Calculated properties

Within DFT (r2SCAN), Ga<sub>2</sub>Ba in #141 is found to have an average volume per atom of 28.6 A^3/atom.
Within hybrid DFT (HSE06), TaNb2Sb3 in Imm2 (at 3 GPa) is found to have an average volume per atom of 20.4 A^3/atom.
BaSrAuGa in R3m was studied in vdW-DF3-opt1, where its average volume per atom equals 35.7 A^3/atom.
Within DFT (r2SCAN), CdMg<sub>3</sub>Rb<sub>2</sub>Cs<sub>2</sub>P<sub>4</sub> in #42 is found to have an average volume per atom of 28.3 A^3/atom.
Within HSE12, Ag<sub>3</sub>SbO<sub>4</sub> in #218 (ε_[110] = +2%, uniaxial) is found to have an average volume per atom of 15.8 A^3/atom.
Within PET-OMat-S (machine-learned potential), CuAgSb<sub>2</sub> in #38 is found to have an average volume per atom of 24.1 A^3/atom.
Within DFT (LDA), Mo<sub>3</sub>CrNb<sub>2</sub> in #166 is found to have an average volume per atom of 15.7 A^3/atom.
Within PET-OMat-S+D3(BJ) (machine-learned potential), GaInLi<sub>2</sub>O<sub>4</sub> in #82 (under 3 GPa) is found to have an average volume per atom of 11.5 A^3/atom.
Within DFT (LDA), Cd<sub>2</sub>SeTe in #156 is found to have an average volume per atom of 30.2 A^3/atom.
RuCuBi2O6 in R3 (at 4 GPa) was studied in DFT (r2SCAN) (remark: not the ground state; doubtful), where its average volume per atom equals 12.2 A^3/atom.
Within DFT-PBEsol, CuPtMoTi in #47 is found to have an average volume per atom of 14.1 A^3/atom.
Within DFT-PBEsol, Mo<sub>4</sub>Hf in #166 is found to have an average volume per atom of 16.1 A^3/atom.
Within DFT-PBEsol, Sn<sub>5</sub>GeSi<sub>3</sub>C in #8 is found to have an average volume per atom of 24.6 A^3/atom.
Within HSEsol, CaMg<sub>3</sub> in #221 is found to have an average volume per atom of 26.9 A^3/atom.
When unstrained Nb3Rh (Pm-3n) is measured, the volume is 16.73 Å³/atom (diffraction). Within hybrid DFT (HSE06), Nb3Rh in Pm-3n (+1% biaxial strain in the (111) plane) is found to have an average volume per atom of 17.0 A^3/atom.
Within PET-MAD-S 1.6 (machine-learned potential), YPt4Ag in F-43m is found to have an average volume per atom of 17.9 A^3/atom.
AgSrO<sub>2</sub> in #123 (ε_[001] = +0.8%, uniaxial) was studied in DFT (r2SCAN), where its average volume per atom equals 14.9 A^3/atom.
As measured, Bi2Mg2Ba (P-3m1) has a volume of 33.63 Å³/atom (diffraction). Within PET-MAD-S 1.6 (machine-learned potential), Bi<sub>2</sub>Mg<sub>2</sub>Ba in #139 is found to have an average volume per atom of 32.6 A^3/atom.
Within rVV10, CdSnS3 in R-3 is found to have an average volume per atom of 23.2 A^3/atom.
Within PET-MAD-S 1.6 (machine-learned potential), NaRbBr<sub>2</sub> in #129 is found to have an average volume per atom of 36.5 A^3/atom.
Within GFN1-xTB (tight binding), GeSiC<sub>2</sub> in #187 (ε_[11-20] = -0.5%, uniaxial) is found to have an average volume per atom of 18.2 A^3/atom.
AuBa<sub>2</sub>Sb in #123 was studied in vdW-DF3-opt1, where its average volume per atom equals 33.8 A^3/atom.
Al<sub>3</sub>RhIr<sub>2</sub> in #65 ((001)-plane biaxial strain: +2%) was studied in hybrid DFT (HSE06), where its average volume per atom equals 13.6 A^3/atom.
Ni<sub>4</sub>Nb<sub>4</sub>SiGe<sub>3</sub> in #107 (ε_[110] = +0.75%, uniaxial) was studied in r2SCAN+SOC, where its average volume per atom equals 14.1 A^3/atom.